chalcopyrite silver gallium telluride, (110) face, thickness t = 6.7 Å by hybrid DFT (HSE06) → theoretical lowest direct band-gap energy E_dir 1.644 eV [lab value: bulk AgGaTe2 (chalcopyrite, I-42d): band gap = 1.32 eV (298 K, direct)]
silver diphosphide in P2₁/c, #14, (001) face, thickness t = 18.1 Å by r2SCAN+D4 → theoretical lowest direct band-gap energy E_dir 0.427 eV
AlAgSeTe in Cc, #9 by HSE06@PBE → theoretical lowest direct band-gap energy E_dir 1.913 eV
GaAlSb2 in R3m by HSE06@PBE → theoretical lowest direct band-gap energy E_dir 0.635 eV
rock-salt zinc oxide in Fm3̄m, #225, (001) face, thickness t = 8.5 Å by DFT (PBEsol) → theoretical lowest direct band-gap energy E_dir 2.284 eV [lab value: bulk ZnO (P63mc): band gap = 3.4 eV]
rock-salt magnesium selenide, (110) face, thickness t = 7.8 Å by HSE06@PBE → theoretical lowest direct band-gap energy E_dir 2.177 eV [lab value: bulk MgSe (zinc blende, F-43m): band gap = 4.05 eV (300 K)]
ZnSnSSe in R3m, #160, isolated sheet, thickness of 3 layers by HSE06@PBE → theoretical lowest direct band-gap energy E_dir 1.759 eV
TlI in Fm-3m, (001) surface, 3.6 Å film by revPBE → theoretical lowest direct band-gap energy E_dir 2.841 eV [lab value: bulk TlI (Cmcm): band gap = 2.8 eV]
PZT 50/50 in Amm2, #38 by DFT-LDA → theoretical lowest direct band-gap energy E_dir 2.087 eV
indium(III) bromide in C2/m, #12 by HSE06@PBE → theoretical lowest direct band-gap energy E_dir 3.695 eV
alumotantite (aluminum tantalate), (010) face, thickness t = 16.9 Å by HSE06@PBE → theoretical lowest direct band-gap energy E_dir 5.242 eV
InGaSSe in P3m1, sheet, 3 layers by r2SCAN+D4 → theoretical lowest direct band-gap energy E_dir 1.371 eV
sodium bismuth sulfide in Fdd2, #43, (010) face, thickness t = 5.8 Å by HSE06@PBE → theoretical lowest direct band-gap energy E_dir 1.538 eV [lab value: NaBiS2 (alloy, Fm-3m): band gap = 1.4 eV (nanostructure, optical absorption)]
tin dioxide in P3₁21, #152 by HSE06+D3(BJ) → theoretical lowest direct band-gap energy E_dir 3.423 eV [lab value: SnO2 (P42/mnm): band gap = 3.6 eV (n-type)]
PbSnSSe in R3m, (11-20) surface, 12.6 Å film by WC → theoretical lowest direct band-gap energy E_dir 1.208 eV
GeSi₄ in C2/m, #12, (001) face, H-capped slab of thickness 8.3 Å by rSCAN → theoretical lowest direct band-gap energy E_dir 1.835 eV